Simulation summary

PET-OMat-S (machine-learned potential) predicts that intermetallic NiZnPb2 (P-3m1) (remark: without LO-TO splitting) has a highest-frequency Γ mode without LO–TO splitting of 207 cm-1.
rSCAN predicts that WCu5 (P6322) (remark: doubtful: the average over energy may be far from the value at the Fermi level itself, and can even change the other way) has an electronic DOS in a window of about ±0.4 eV centered on the Fermi energy of 0.611 states/eV per atom.
PBEsol gives ZrWN2 (P-6) an electronic DOS in a window of about ±0.4 eV centered on the Fermi energy of 0.157 states/eV per atom.
PBEsol gives ordered In0.4Ga0.6N (C2) (uniaxial strain ∥ [010]: -3%) (remark: doubtful) a σ_uniaxial (tensile > 0) of -3.607 GPa.
r²SCAN predicts that VTi4CN4 (Immm) ((001)-plane biaxial strain: -1.5%) has an electronic DOS in a window of about ±0.2 eV centered on the Fermi energy of 0.430 states/eV per atom, an energy relative to the unstrained structure of 8.747 meV/atom and an average in-plane stress (tensile positive) of -9.999 GPa.
PBE predicts that intermetallic TmFe6Al6 (Immm) has a heat of formation of -0.39 eV/atom.
SevenNet-l3i5 (machine-learned potential) gives HfGeO4 (Cmmm) a heat of formation of -2.52 eV/atom.
SevenNet-0 (machine-learned potential) gives Zr3SiO8 (Pmm2) a heat of formation of -2.99 eV/atom.
PBEsol predicts that ordered Sn0.5Ge0.1Si0.4 (R3m) ((11-20)-plane biaxial strain: -2%) has an a-axis lattice constant of 4.172 Å, a lattice constant c of 51.72 Å, a D_calc of 4.881 g/cm^3, a mean distance to the closest neighbouring atom of 2.523 Å, a shortest bond length from Ge to its first coordination sphere of 2.391 Å and a maximum first-shell Ge–neighbour separation r_max of 2.521 Å.
PBE0@PBE predicts that ordered LiGa0.5Al0.5O2 (C2/m) (ε_biax = +2% in the (001) plane, all other strains zero) has a calculated band gap Eg of 6.70 eV.
MACE-MPA-0 (machine-learned potential) predicts that TiAl (C2/m) has a volume of 16.2 Å^3/atom.
PBEsol gives intermetallic MnRh2Sn (Fm-3m) (lattice fixed to that of MnRh2Ge) an electronic DOS in a window of about ±0.2 eV centered on the Fermi energy of 0.497 states/eV per atom, a Fermi velocity averaged over the Fermi surface of 4.135 10⁵ m/s, a spin polarization near EF of -5.93 % and a largest on-site spin moment of 3.553 μ_B.
PBE gives the strontium gallium phosphide SrGa2P2 (P63/mmc) (remark: doubtful: the gap is so narrow that the bands may be inverted) an electron effective mass of 0.28 m_e.
LDA gives ordered Si0.375Ge0.625 (P-43m) (ε_biax = +1% in the (001) plane, all other strains zero) an energy relative to the unstrained structure of 2.523 meV/atom and an average in-plane stress (tensile positive) of 1.882 GPa.
r²SCAN predicts that half-Heusler NiMnSb (F-43m) has an electronic DOS in a window of about ±0.2 eV centered on the Fermi energy of 0.285 states/eV per atom, a Fermi velocity averaged over the Fermi surface of 7.776 10⁵ m/s, a spin polarization near EF of 56.14 % and a largest on-site spin moment of 3.948 μ_B. When it is measured, the ordered moment is 3.85 μB (for Mn, XMCD sum rules).
PBEsol gives VCuSSe (Pmm2) ((001)-plane biaxial strain: -1%) an a-axis lattice constant of 3.818 Å, a unit cell dimension b of 3.824 Å, a lattice constant c of 5.328 Å, a D_calc of 4.815 g/cm^3, a mean distance to the closest neighbouring atom of 2.287 Å and a shortest bond length from Se to its first coordination sphere of 2.407 Å.
PBE gives a 2D sheet of aluminium telluride (Al2Te3) an electronic DOS in a window of about ±0.2 eV centered on the Fermi energy of 0.255 states/eV per atom.
PET-MAD-S 1.6 (machine-learned potential) gives MoTi2CN2 (Imm2) (remark: without LO-TO splitting) a highest-frequency Γ mode without LO–TO splitting of 666 cm-1.
PBEsol gives ordered Hg0.5Zn0.5Se (P3m1) (remark: doubtful) a G_VRH of 18.22 GPa, a Young's modulus (Voigt–Reuss–Hill average) of 49.28 GPa, an elastic stiffness constant C11 of 75.98 GPa, an elastic stiffness constant C12 of 45.05 GPa, an elastic stiffness constant C13 of 38.95 GPa and an elastic stiffness constant C33 of 106.5 GPa.
Tersoff (force field) predicts that ordered Si0.25Ge0.75 (P-6m2) (uniaxial strain ∥ [1-100]: -1%) has a volume of 21.8 Å^3/atom.
PBE predicts that the barium lanthanum tantalum oxide Ba2LaTaO6 (C2/m) (remark: doubtful) has an electron effective mass of 0.80 m_e.
PET-OMAD-S (machine-learned potential) predicts that Mg6TeS2Se3 (C2) (remark: without LO-TO splitting) has a highest-frequency Γ mode without LO–TO splitting of 324 cm-1.
vdW-DF gives In2AlPAs2 (Cm) (+0.8% uniaxial strain along [010]) an electron effective mass of 0.08 m_e.
HSE06 gives a 2D sheet of Mg2SiSe6S (under an in-plane biaxial strain of -0.75%) (remark: doubtful: the cells may differ in a second way, such as a distortion that only some of them made, so their differences needn't come from the stated change) a calculated minimum direct band gap of 1.864 eV.
optB88-vdW predicts that ordered SnSe0.5Te0.5 (R-3m) has a volume of 31.5 Å^3/atom.
PW91 gives MoP (P-6m2) (+3.38% shear strain between [1-100] and [11-20]) a calculated band gap Eg of 0.00 eV. In the lab, unstrained MoP (P-6m2) shows a band gap of 0 eV (a metal, no gap).
HSE06 gives PbGeSi14 (P-42m) a calculated minimum direct band gap of 0.549 eV.
PET-OMat-S (machine-learned potential) gives IrSb3 (Im-3) a G_VRH of 54.46 GPa, a Young's modulus (Voigt–Reuss–Hill average) of 137.9 GPa, an elastic stiffness constant C11 of 190.4 GPa, an elastic stiffness constant C12 of 52.19 GPa, an elastic stiffness constant C44 of 46.41 GPa and a Poisson's ratio νH in the Hill approximation of 0.266.
PBE predicts that β-PdBi has an a-axis lattice constant of 8.923 Å, a unit cell dimension b of 7.321 Å, a lattice constant c of 10.77 Å, a D_calc of 11.91 g/cm^3, a mean distance to the closest neighbouring atom of 2.899 Å and a shortest bond length from Bi to its first coordination sphere of 2.892 Å. Experimentally, it has a = 8.707, b = 7.203, c = 10.662 Å (diffraction, on the paper's own axes). Experimentally, PdBi (sobolevskite, P63/mmc) has a density of 11.88 g/cm³ (X-ray density).
SevenNet-l3i5 (machine-learned potential) predicts that MnCo4Ni3 (P-4m2) (+2% uniaxial strain along [001]) has an energy relative to the unstrained structure of 2.182 meV/atom and a σ_uniaxial (tensile > 0) of 3.230 GPa.
r²SCAN gives ZrGe2SiS8 (Imm2) (external pressure of 4 GPa) an a-axis lattice constant of 8.016 Å, a unit cell dimension b of 8.047 Å, a lattice constant c of 7.105 Å, a D_calc of 3.776 g/cm^3, a mean distance to the closest neighbouring atom of 2.327 Å and a mean S-site bond distance (CN = 3) of 2.396 Å.
Tersoff (force field) gives Ge5Si (Imm2) (uniaxial strain ∥ [100]: -2%) (remark: without LO-TO splitting) a highest-frequency Γ mode without LO–TO splitting of 431 cm-1.